First-principles data

In experiments on unstrained MnS2 (pyrite, Pa-3), the ordered moment is 5 μB (for Mn).
Q: What does DFT (PBEsol) give for MnS2 (No. 205) (-0.75% uniaxial strain along [111])?
A: The density of states within about 0.4 eV of the Fermi energy is 0.636 states/eV per atom, the degree of spin polarisation around EF is -94.55 %, the largest local magnetic moment (spin contribution) is 1.108 μ_B, the elastic strain energy is 0.532 meV per atom and the uniaxial stress σ (positive in tension) is -1.548 GPa.

Task: estimate the PET-OMAD-S (machine-learned potential) result for LaBiAl2O6 (R32) (-1.5% biaxial strain in the (0001) plane).
Answer: elastic strain energy 6.849 meV per atom and mean in-plane stress σ∥ (positive = tensile) -6.697 GPa

Task: estimate the vdW-DF-cx result for CoNiCuSn (No. 11).
Answer: density of states within about 0.2 eV of the Fermi energy 1.006 states/eV per atom, degree of spin polarisation around EF -48.37 % and largest local magnetic moment (spin contribution) 1.147 μ_B

Q: What does DFT (PBE) give for RuCoCuAl3 (No. 38) (+1.2% uniaxial strain along [100])?
A: The longest Cu bond length in the first coordination shell is 3.042 angstrom and the ⟨ε⊥⟩ is -0.428 %.

Task: estimate the PET-OMAD-S (machine-learned potential) result for a two-dimensional structure of MoSe2 (+2% uniaxial strain in its plane, at right angles to a shortest lattice vector) (remark: without LO-TO splitting).
Answer: highest Γ-point phonon frequency 354 cm^-1

Q: What does vdW-DF-cx give for NiCdGa4Bi4 (No. 21) (at 1.5 GPa)?
A: The density of states within about 0.2 eV of the Fermi energy is 0.497 states/eV per atom.

Task: estimate the DFT (PBE) result for ordered Ta0.5Nb0.5C (No. 166) (+3% biaxial strain in the (0001) plane) (remark: without LO-TO splitting).
Answer: highest Γ-point phonon frequency 642 cm^-1

In the lab, VO2 (monoclinic M1, P21/c) shows a bulk modulus of 194 GPa (single crystal, 300 K, single-crystal XRD equation of state).
Task: estimate the DFT (LDA) result for rutile VO2.
Answer: incompressibility 278 GPa

Q: What does PBE+D3(BJ) give for AlB7As8 (P-6m2)?
A: The formation energy from the elements is 0.63 eV per atom.

Q: What does DFT (PBE) give for CoNi3Si4 (No. 6) (on the lattice of PtNi3Si4)?
A: The average nearest-neighbor distance is 2.320 angstrom and the ⟨dNN⟩ (Co site, 10-fold coordination) is 2.528 angstrom.

Q: What does DFT (PBEsol) give for ordered Ga0.25Al0.75N (No. 215) (+1.6% biaxial strain in the (001) plane) (remark: without LO-TO splitting)?
A: The highest Γ-point phonon frequency is 696 cm^-1.

Task: estimate the DFT (PBE) result for Sc2PN (No. 123).
Answer: V/N 15.3 Å^3/atom

Measurements on Al2O3 (R-3c) find a volume of 8.47 Å³/atom (diffraction).
Task: estimate the MACE-MPA-0 (machine-learned potential) result for bixbyite Al2O3 (No. 206).
Answer: V/N 9.0 Å^3/atom

Q: What does WC give for RuNiAgAl2 (No. 107)?
A: The calculated band gap Eg is 0.00 eV.

Q: What does DFT (PBEsol) give for SnC (No. 225)?
A: The incompressibility is 151 GPa.

Task: estimate the rev-vdW-DF2 result for ordered ReTe1.75S0.25 (No. 8).
Answer: calculated band gap Eg 0.00 eV

Task: estimate the MACE-MPA-0 (machine-learned potential) result for rhombohedral GeSe (No. 160).
Answer: G_Hill 14.94 GPa, Young's modulus (Voigt–Reuss–Hill average) 38.43 GPa, C11 80.88 GPa, C12 24.92 GPa, C13 23.64 GPa and C33 23.35 GPa

Task: estimate the DFT (PBEsol) result for SnGeO4 (Cmmm) (-2% biaxial strain in the (001) plane).
Answer: longest Sn bond length in the first coordination shell 2.036 angstrom and out-of-plane strain normal to (001) 1.519 %

Q: What does DFT (PBE) give for a two-dimensional structure of HfZrTaSe6 (+1.5% biaxial strain in its plane)?
A: The work function is 4.99 eV.

Task: estimate the PET-OMAD-S (machine-learned potential) result for Mg3Cu3Bi4 (No. 215).
Answer: formation energy from the elements 0.14 eV per atom

In experiments on unstrained SiO2 (P42/mnm), the optical gap is 8.75 eV (single crystal, 290 K, optical absorption threshold).
Q: What does DFT (PBEsol) give for high quartz (SiO2) (+0.75% shear strain between [1-100] and [11-20])?
A: The calculated lowest direct bandgap is 5.802 eV.

Task: estimate the hybrid DFT (HSE06) result for YIn3N4 (No. 221) (remark: doubtful: the step to a band edge, which was taken from another method's bands, may not hold here).
Answer: calculated band gap Eg 0.38 eV

Q: What does DFT (LDA) give for CuInCl4 (No. 10)?
A: The calculated band gap Eg is 0.41 eV.

Task: estimate the DFT (r2SCAN) result for IrP3 (No. 204) (on the lattice of IrAs3).
Answer: incompressibility 73 GPa